{"formula": "Ge6TeSe5", "sg": "Cm, no. 8", "case": "-1.2% axial strain in the [001] direction", "xc": "MACE-MPA-0 (machine-learned potential)", "mean atomic volume [Å^3/atom]": 24.4}
{"formula": "Sr2RuZrO6", "sg": "P4/mmm, no. 123", "xc": "PBE", "mean atomic volume [Å^3/atom]": 13.6}
{"formula": "SnMoTe4", "sg": "P2/m, no. 10", "xc": "vdW-DF", "mean atomic volume [Å^3/atom]": 33.5}
{"formula": "defect chalcopyrite zinc indium telluride", "case": "under 3 GPa", "xc": "PET-OMat-S (machine-learned potential)", "mean atomic volume [Å^3/atom]": 31.9}
{"formula": "Co2Ag2Al3", "sg": "Cm", "case": "-2% uniaxial strain along [001]", "xc": "PET-OMat-S (machine-learned potential)", "mean atomic volume [Å^3/atom]": 14.6}
{"formula": "Lu2GaScO6", "sg": "P-6m2, no. 187", "case": "+3% axial strain in the [1-100] direction", "xc": "PET-MAD-S 1.6 (machine-learned potential)", "mean atomic volume [Å^3/atom]": 12.6}
{"formula": "InGa4AlAs6", "sg": "P3m1, no. 156", "xc": "SevenNet-l3i5 (machine-learned potential)", "mean atomic volume [Å^3/atom]": 24.8}
{"formula": "H2Sb2ZrO6", "sg": "P-3m1", "xc": "PBE+D3(BJ)", "mean atomic volume [Å^3/atom]": 15.2}
{"formula": "Hg4Cr2As3I3", "sg": "Pm", "case": "+0.75% biaxial strain in the (100) plane", "xc": "PBEsol", "mean atomic volume [Å^3/atom]": 30.3}
{"formula": "lithium barium hydride", "sg": "Pm-3m, no. 221", "xc": "PBE+D4", "mean atomic volume [Å^3/atom]": 12.4}
{"formula": "Zn5Sn", "sg": "R32, no. 155", "case": "under 10 GPa", "xc": "PET-OMAD-S (machine-learned potential)", "mean atomic volume [Å^3/atom]": 15.1}
{"formula": "scandium tantalate", "sg": "Cmc2_1, no. 36", "case": "under 3 GPa", "xc": "PBE", "mean atomic volume [Å^3/atom]": 12.5}
{"formula": "ordered TaGa0.5Al0.5", "sg": "Pmmm, no. 47", "case": "(001) biaxial strain, ε = -0.75%", "xc": "SevenNet-0 (machine-learned potential)", "remark": "doubtful: it relaxed to a cell whose proportions differ from the given one's by over 8%", "mean atomic volume [Å^3/atom]": 16.5}
{"formula": "YScAlN3", "sg": "Imm2, no. 44", "xc": "PBE", "mean atomic volume [Å^3/atom]": 11.8}
{"formula": "SiSn", "sg": "P-3m1", "xc": "PBE", "mean atomic volume [Å^3/atom]": 27.9}
{"formula": "tricobalt tetrasulfide", "sg": "Fd-3m, no. 227", "xc": "MACE-MPA-0 (machine-learned potential)", "mean atomic volume [Å^3/atom]": 14.3, "lab value": "volume 14.84 Å³/atom (diffraction)"}
{"formula": "ordered BaZr0.5Ti0.5O3", "sg": "P4/mmm, no. 123", "case": "(100) biaxial strain, ε = +2%", "xc": "rigid-ion Morse (force field)", "mean atomic volume [Å^3/atom]": 14.1}
{"formula": "BaAl2ZrO6", "sg": "R32", "xc": "PBE", "mean atomic volume [Å^3/atom]": 11.3}
{"formula": "Si2GeO6", "sg": "C2, no. 5", "case": "(001) biaxial strain, ε = +1.5%", "xc": "rigid-ion Morse (force field)", "mean atomic volume [Å^3/atom]": 14.1}
{"formula": "Pb2NbZrO6", "sg": "P4/mmm, no. 123", "xc": "PBEsol", "mean atomic volume [Å^3/atom]": 13.7}
{"formula": "Cd3S2Se", "sg": "P31m, no. 157", "xc": "Stillinger-Weber (force field)", "mean atomic volume [Å^3/atom]": 25.8}
{"formula": "ordered Mg0.4Cd0.4Hg0.2S", "sg": "R3m, no. 160", "case": "-0.75% axial strain in the [0001] direction", "xc": "PET-MAD-S 1.6+D3(BJ) (machine-learned potential)", "mean atomic volume [Å^3/atom]": 24.0}
{"formula": "BiAlO3", "sg": "I4/mcm, no. 140", "case": "under 16 GPa", "xc": "PBEsol", "mean atomic volume [Å^3/atom]": 10.0}
{"formula": "Nb6AsP5", "sg": "Imm2", "case": "+1.6% uniaxial strain along [010]", "xc": "PBEsol", "mean atomic volume [Å^3/atom]": 15.9}
{"formula": "ordered Si0.5Ge2.5N4", "sg": "Pm, no. 6", "xc": "PBEsol", "mean atomic volume [Å^3/atom]": 12.0}
{"formula": "BiSb3S6", "sg": "Cm, no. 8", "xc": "PBE+D3", "mean atomic volume [Å^3/atom]": 25.0}
{"formula": "Cd4Zn2SeS5", "sg": "P3m1, no. 156", "xc": "PBEsol", "mean atomic volume [Å^3/atom]": 23.3}
{"formula": "wurtzite copper(I) chloride", "sg": "P6_3mc, no. 186", "xc": "PET-OMat-S+D3(BJ) (machine-learned potential)", "mean atomic volume [Å^3/atom]": 18.8, "lab value": "volume 21.25 Å³/atom (diffraction)"}
{"formula": "ordered Zr0.25Ti0.75Si", "sg": "Pmmm, no. 47", "case": "-1% axial strain in the [100] direction", "xc": "SevenNet-l3i5 (machine-learned potential)", "mean atomic volume [Å^3/atom]": 15.6}
{"formula": "AgMo3", "sg": "Cmmm", "xc": "LDA", "mean atomic volume [Å^3/atom]": 15.3}
{"formula": "rock-salt HfN", "sg": "Fm-3m", "case": "at 6 GPa", "xc": "PBEsol", "mean atomic volume [Å^3/atom]": 11.1, "lab value": "HfN (Fm-3m) at ambient pressure: volume 11.53 Å³/atom (diffraction)"}
{"formula": "ordered Sc0.5In0.5N", "sg": "P4/nmm, no. 129", "xc": "PET-OMAD-S (machine-learned potential)", "mean atomic volume [Å^3/atom]": 11.9}